First-principles data

We ran DFT (r2SCAN) on Co2Se3S (No. 148) and found that its volume per atom is 16.3 Å³/atom.
We ran r²SCAN+rVV10 on ditellurium chloride (No. 12) and found that its calculated density is 4.96 g/cm^3 and its atomization energy per atom is 2.41 eV atom⁻¹. Measurements on Te2Cl (Pnma) find a density of 5.08 g/cm³ (single crystal, X-ray).
When Sr2LaNbO6 (No. 146) is calculated with r²SCANh, the calculated Eg is 5.20 eV.
When TaW (No. 62) is calculated with DFT-PBE, the volume per atom is 17.0 Å³/atom.
We ran r²SCAN+U on Mn2AlOsO6 (No. 146) and found that its enthalpy of formation is -2.11 eV atom⁻¹.
We ran r²SCAN+rVV10 on AgHgSbSe2S (No. 36) and found that its volume per atom is 25.6 Å³/atom.
We ran DFT (r2SCAN) on RbBe4Sb3 (No. 166) and found that its net spin moment is 0.00 μ_B/atom.
When Cu2Ti3O7 (No. 2) is calculated with hybrid DFT (HSE06), the calculated smallest direct gap is 1.85 eV and the calculated density is 4.72 g/cm^3.
We ran r²SCAN+rVV10 on RuC3O3Br2 (No. 12) and found that its net spin moment is 0.00 μ_B/atom.
When sodium fluoride (No. 194) is calculated with DFT (r2SCAN), the volume per atom is 12.2 Å³/atom. Experimentally, NaF (Fm-3m) has a volume of 12.44 Å³/atom (303 K, diffraction).
When Mg4MnO5 (No. 87) is calculated with r²SCAN+U, the enthalpy of formation is -2.81 eV atom⁻¹.
We ran HSE06 with spin-orbit coupling on Na2TlBi (No. 225) and found that its calculated Eg is 0.00 eV.
When Sr5Sm2O8 (No. 164) (compare: mixture) is calculated with RPBE (remark: 4f levels left out), the RPBE equilibrium volume is 19.44 Å³/atom and the formation energy computed using the RPBE functional is -2.717 eV atom⁻¹.
We ran DFT (r2SCAN) on Na4SiSe4 (I-42m) and found that its volume per atom is 27.8 Å³/atom. Experiment gives Na4SiSe4 (Pnma) a volume of 25.83 Å³/atom (294 K, diffraction).
We ran DFT (r2SCAN) on manganese metavanadate (No. 139) and found that its enthalpy of formation is -2.40 eV atom⁻¹. As measured, MnV2O6 (C2/m) has a formation enthalpy of -477.9 kcal/mol (powder, 298.15 K, from the elements, solution calorimetry).
When Y2CAs (No. 122) is calculated with DFT (r2SCAN), the net spin moment is 0.00 μ_B/atom.
We ran DFT (r2SCAN) on AgBiO2 (No. 12) and found that its volume per atom is 18.5 Å³/atom.
We ran r²SCAN+U on Ni2CrO5 (I41/amd) and found that its maximum altermagnetic spin splitting is 0.29 eV, its average altermagnetic spin splitting is 0.065 eV and its energy of the lowest non-altermagnetic order relative to the lowest altermagnetic order is 23.0 meV per magnetic atom.
We ran r²SCAN+U on La2YCrO6 (P21/c) and found that its calculated smallest direct gap is 3.40 eV.
We ran DFT (r2SCAN) on LaY2GaO6 (No. 9) and found that its calculated density is 5.69 g/cm^3 and its atomization energy per atom is 6.61 eV atom⁻¹.
We ran DFT (r2SCAN) on Na3ScO3 (No. 167) and found that its enthalpy of formation is -2.28 eV atom⁻¹.
When sodium orthotitanate (No. 2) is calculated with DFT-PBE, the enthalpy of formation is -2.12 eV atom⁻¹.
When Ta2NbCl7 (No. 12) is calculated with r²SCAN+rVV10, the enthalpy of formation is -1.52 eV atom⁻¹.
When CaNi2SiP2 (No. 139) is calculated with DFT (r2SCAN), the volume per atom is 17.3 Å³/atom.
We ran r²SCANh on lithium indium tungstate (No. 15) and found that its volume per atom is 11.4 Å³/atom. When it is measured, the volume is 11.47 Å³/atom (293 K, diffraction).
When Cr7V5O24 (No. 1) is calculated with r²SCAN+U, the calculated Eg is 0.14 eV.
We ran DFT-PBE on KSmSe4 (P4/nbm) and found that its calculated density is 4.94 g/cm^3 and its E_compound − E_competing phases is 1 meV/atom.
When Zr2CBr2 (No. 166) is calculated with r²SCAN+rVV10, the calculated Eg is 0.00 eV.
When Li2Ti3O6 (No. 36) is calculated with r²SCAN+U, the volume per atom is 10.4 Å³/atom.
When LiAlSiS4 (I-4) is calculated with G0W0@r²SCAN, the minimum direct gap from r²SCAN-based G₀W₀ is 5.47 eV and the smallest vertical gap minus band gap by single-shot GW on r2SCAN orbitals is 0.15 eV.
We ran DFT (r2SCAN) on yttrium hydride oxide (No. 62) and found that its modulus of rigidity is 71 GPa and its elastic modulus (E) is 179 GPa.
When K2Mn3S4 (No. 72) is calculated with DFT (r2SCAN), the calculated Eg is 2.14 eV.